Simulation summary

| formula | symmetry | case | experiment | theory | remark | result |
|---|---|---|---|---|---|---|
| ZnP2S6 | C2/c, No. 15 | S self-interstitial | - | r2SCAN with HSE06 band edges | further charges may be stable | emission bandwidth at 300 K for hole capture by a center of charge -1 0.52 eV |
| Mg5(BO3)3F | Pnma, No. 62 | substitutional Cl on the O site, site 8d at 0.01 0.14 0.81, in the growth that favours it most | - | r2SCAN with HSE06 band edges | - | midgap formation energy 2.15 eV |
| NiGaGe(110) slab | F-43m, No. 216 | top layer NiGaGe, then NiGaGe | - | r²SCAN | - | E_surf 1.2 J/m² |
| Ga2AlVO6(100) slab | C2/c, No. 15 | top layer Ga, then O, from the bulk band edges | - | HSE06 | - | ionization potential 7.2 eV |
| SrPd2Sb2 | P4/nmm, No. 129 | dilute Si impurity | - | r²SCAN | it replaces Sb; with a chemical potential of -0.63 eV for the replaced atom | enthalpy of solution from the pure element -0.41 eV |
| Mg2V4O9 | C2/c | - | - | r2SCAN+U | - | net spin moment 0.4 μB/atom |
| alpha-cristobalite silica | P41212, No. 92 | - | volume 14.40 Å³/atom (338 K, diffraction) | r²SCAN | - | volume per atom 14 A^3/atom |
| monoclinic praseodymium aluminum borate(10-2) slab | - | top layer O (out of 3 O), then a half-occupied layer of B4O6, 2 O (out of 3 O) and PrAl3, from the bulk band edges | - | r²SCAN | 4f levels left out | ionization potential 8.2 eV |